Calculations on CaCu6Ge2 (P4/mmm) with HSE06 yield an E_f of -0.18 eV atom⁻¹.

Calculations on Y3Sc3AsSe5 (Cm) with HSE06 yield an average volume per atom of 22.1 A^3/atom.

With r2SCAN, we obtain for CuV2O6 (Amm2) an E_f of -2.06 eV atom⁻¹.

With HSE06, we obtain for Hf3PAs (Cmcm) an average volume per atom of 19.4 A^3/atom.

Calculations on CoPd4Ga5 (P4/mmm) with r2SCAN yield a DOS within ~0.2 eV of E_F of 0.365 states/eV per atom, a spin polarization near the Fermi level of -3.00 % and a largest local magnetic moment (spin contribution) of 0.977 μB.

Calculations on CS2 (P42/mnm) (P = 2 GPa) with mBJ yield an effective mass of electrons of 1.16 mₑ.

With rev-vdW-DF2, we obtain for WV2S2Se4 (P3m1) (no spin) a DOS within ~0.4 eV of E_F of 0.540 states/eV per atom and a ΔE with respect to the FM-initialized state of 34.49 meV per V atom.

Calculations on NaZnCoH6 (P312) with PBEsol yield an E_f of -0.13 eV atom⁻¹.

Calculations on BaAg2MnS4 (I222) (+1.5% shear strain between [001] and [100]) with optB88-vdW yield a DOS within ~0.2 eV of E_F of 0.371 states/eV per atom, a spin polarization near the Fermi level of 87.33 % and a largest local magnetic moment (spin contribution) of 2.942 μB.

Calculations on SrZn2Ga2 (P4/nmm) with PBEsol yield a DOS within ~0.2 eV of E_F of 0.334 states/eV per atom.

Experimentally, LaN (cubic, Fm-3m) at ambient pressure has a density of 6.85 g/cm³ (theoretical density). Experimentally, LaN (rock-salt, Fm-3m) at ambient pressure has a = 5.28 Å. With r2SCAN, we obtain for rock-salt LaN (Fm-3m) (at 9 GPa) (remark: doubtful: the k-mesh, or the interpolation on it, may be too coarse) a cell parameter a of 5.195 Å, a ρ_calc of 7.245 g/cm^3, an average nearest-neighbor distance of 2.597 Å, a shortest center-to-vertex distance in the N coordination polyhedron of 2.597 Å, a maximum distance from N to its first-shell neighbors of 2.597 Å and a ΔV/V_0 of -6.115 %.

Calculations on β-Zn2V2O7 (shear strain of +3.6% between the [010] and [100] directions) with MGGAC yield a calculated energy gap of 2.88 eV.

In the lab, Xe (P63/mmc) shows a = 4.34 Å (film, 26 K). In the lab, Xe (solid, Fm-3m) at ambient pressure shows a density of 3.64 g/cm³ (130 K). With HSE06+D3, we obtain for Xe (P63/mmc) (P = 8 GPa) a cell parameter a of 3.744 Å, a lattice constant c of 6.117 Å, a ρ_calc of 5.874 g/cm^3, an average nearest-neighbor distance of 3.744 Å, a shortest center-to-vertex distance in the Xe coordination polyhedron of 3.744 Å and a maximum distance from Xe to its first-shell neighbors of 3.745 Å.

Calculations on ordered PdTe0.5Se1.5 (Pc) with r2SCAN (remark: doubtful: it includes the strain energy of another functional's geometry) yield an E_f of -0.28 eV atom⁻¹.

Calculations on Sc6Co3AsP2 (C2) (P = 7.5 GPa) with r2SCAN yield a DOS within ~0.4 eV of E_F of 0.620 states/eV per atom.

With PBEsol, we obtain for Nb2WVO8 (Cmmm) (remark: not the ground state; doubtful) an average volume per atom of 11.1 A^3/atom.